AuSnAs (space group P3m1), (11-20) surface, 3.9 Å film by PBEsol -> computed band gap 0.00 eV
MgTi2C(11-20) slab (space group #160), 7.7 Å thick by PBEsol -> computed band gap 0.00 eV
CaYPt4In2 (space group P-6m2), (11-20) surface, 11.3 Å film by HSE12 -> computed band gap 0.00 eV
ZrPtGa2 (space group Pnma), (001) surface, 9.8 Å film by HSE12 -> computed band gap 0.00 eV
Mg2ZnHgSSe3 (space group #6) by TASK -> computed band gap 2.13 eV
1T'-molybdenum(IV) telluride by rVV10 -> computed band gap 0.00 eV; vs expt.: MoTe2 (1T', P21/m): optical gap 0.06 eV (monolayer, mechanically exfoliated, approximate, FTIR absorption)
In3SnBi (space group #12) by HSE12s+SOC -> computed band gap 0.00 eV
CoPd3Ni4 (space group I4/mmm), (100) surface, 5.5 Å film by HISS -> computed band gap 0.00 eV
TaWN (space group P31m), (10-10) surface, 4.5 Å film by r2SCAN -> computed band gap 0.00 eV
La8PdSn2(001) slab (space group #12), 6.4 Å thick by PBEsol -> computed band gap 0.00 eV
SrAg2GaSi (space group #107) by SOGGA -> computed band gap 0.00 eV
CoSnF6(10-10) slab (space group #148), 7.6 Å thick by HSE06 -> computed band gap 2.32 eV
Rh3In(100) slab (space group #139), 5.9 Å thick by HISS -> computed band gap 0.00 eV
MoCo5 (space group #189) by PBEsol+DMFT -> computed band gap 0.00 eV
GdZnAsO (space group #129) by N12 -> computed band gap 0.23 eV
2H-gold(11-20) slab, 8.6 Å thick by PBEsol+D3(BJ) -> computed band gap 0.00 eV; vs expt.: bulk Au (Fm-3m): band gap 0 eV (a metal, no gap)